Simulation summary

RbRuSe2 in C2/c, pressure: 1.5 GPa by PBEsol => volume 25.7 Å³ per atom
orthorhombic lead bismuth oxide (PbBi<sub>3</sub>O<sub>7</sub>) in C222<sub>1</sub> by MACE-MPA-0 (machine-learned potential) => volume 15.7 Å³ per atom
trigonal sodium silver lanthanum phosphide (NaAg<sub>2</sub>LaP<sub>2</sub>) in P-3m1 by vdW-DF2 => volume 23.4 Å³ per atom
trigonal TaW<sub>2</sub>CN<sub>2</sub> in P3m1 by PBEsol => volume 10.4 Å³ per atom
rhombohedral ZnInPTe in R3m by PBEsol => volume 26.5 Å³ per atom
C49 zirconium disilicide, +0.75% axial strain in the [100] direction by PBEsol => volume 16.4 Å³ per atom [experimental value: unstrained ZrSi2 (Cmcm): volume 16.79 Å³/atom (diffraction)]
CrIr3 in Pm-3m by r2SCAN => volume 13.9 Å³ per atom
rhombohedral PdB<sub>2</sub>SiO<sub>6</sub> in R-3 by PBEsol => volume 8.7 Å³ per atom
Ni2Ga2S5 in P63/mmc by r2SCAN+rVV10 => volume 17.6 Å³ per atom
L12 titanium trialuminide, (001) in-plane biaxial strain of +1.5% by rSCAN => volume 15.8 Å³ per atom
tetragonal titanium vanadium platinum nitride (Ti<sub>2</sub>VPtN) in P4/mmm, (110) in-plane biaxial strain of -1.5% by r2SCAN => volume 12.8 Å³ per atom
Al2SSeTe in P1 by PET-OMat-S (machine-learned potential) => volume 27.5 Å³ per atom
monoclinic nickel telluride (Ni<sub>3</sub>Te<sub>4</sub>) in C2/m, pressure: 4.5 GPa by SevenNet-0 (machine-learned potential) => volume 19.4 Å³ per atom
monoclinic scandium(III) oxide (Sc<sub>2</sub>O<sub>3</sub>) in C2/m by MACE-MPA-0+D3(BJ) (machine-learned potential) => volume 12.1 Å³ per atom [experimental value: Sc2O3 (Ia-3): volume 11.80 Å³/atom (diffraction)]
tetragonal intermetallic MgIrLi<sub>2</sub> in P4/mmm by HSE06 => volume 14.7 Å³ per atom
PtSn2 in I4/mcm by MACE-MPA-0 (machine-learned potential) => volume 21.6 Å³ per atom [experimental value: PtSn2 (Fm-3m): volume 22.19 Å³/atom (diffraction)]
triclinic Na<sub>4</sub>AuI<sub>2</sub>Cl in P-1 by PET-MAD-S 1.6 (machine-learned potential) => volume 28.7 Å³ per atom
B3 beryllium sulphide by HSE06 => volume 14.3 Å³ per atom
O3-lithium chromite, -1.6% axial strain in the [0001] direction by PBEsol (remark: not the ground state) => volume 8.6 Å³ per atom [experimental value: unstrained LiCrO2 (R-3m): volume 8.76 Å³/atom (diffraction)]
C2H8N2 in P21/c, at 1 GPa by HSE06+D3 => volume 6.6 Å³ per atom [experimental value: C2H8N2 (P21/c) at ambient pressure: volume 7.22 Å³/atom (296 K, diffraction)]
monoclinic mercury bismuth iodide (Hg<sub>3</sub>BiI<sub>3</sub>) in Pm by PET-MAD-S 1.6 (machine-learned potential) => volume 39.8 Å³ per atom
monoclinic potassium antimonide (KSb) in P2<sub>1</sub>/c by r2SCAN => volume 38.7 Å³ per atom [experimental value: volume 37.39 Å³/atom (diffraction)]
trigonal lithium hexafluorostannate (Li<sub>2</sub>SnF<sub>6</sub>) in P321, (10-10) in-plane biaxial strain of +2% by MACE-MPA-0 (machine-learned potential) => volume 12.6 Å³ per atom
Ba2PbTiO6 in Fm-3m, +3% biaxial strain in the (001) plane by WC => volume 14.6 Å³ per atom